Simulation summary

1. K2PdS2 (No. 71): an optimally tuned hybrid (PBE-based, with a spin-orbit correction) computed energy difference ΔE_g between the smallest direct and fundamental band gaps using the optimally tuned (OT) hybrid 0.59 eV
2. LiCu3S2 (Ibam): r2SCAN+rVV10 V/N 17.5 Å³/atom
3. Mo2MnCo2Ga (No. 166): r2SCAN ΔE_f -0.01 eV per atom
4. Ba2NiTaO6 (No. 160): r2SCAN (remark: the magnetic order is undecided) magnetization M 0.10 μB per atom
5. low-temperature monoclinic BaBiO3 (P21/c): r2SCAN ΔE_f -2.00 eV per atom
6. rubidium fluoroberyllate (Rb2BeF4) (No. 62): r2SCAN V/N 16.3 Å³/atom [lab value: volume = 16.21 Å³/atom (diffraction)]
7. Tl5Mo6Te8 (No. 6), no spin: r2SCAN density 7.33 g/cc, cohesive energy E_c 3.59 eV per atom, total density of states (TDOS) at E_F 0.179 per eV per atom
8. thulium trihydroxide (Tm(OH)3) (No. 7): HSE06 (remark: 4f levels left out) computed band gap E_g 6.53 eV